Calculated properties

[LDA] fct PtCo, antiferromagnetic order between adjacent (100) planes: net moment = 0.00 μB per atom [experiment: PtCo (P4/mmm): net moment = 1.2 μB/atom]
[r²SCAN] Cr3LiO8 (Pnnm, orthorhombic), +2% strain applied along the [001] axis (remark: not the ground state): net moment = 0.25 μB per atom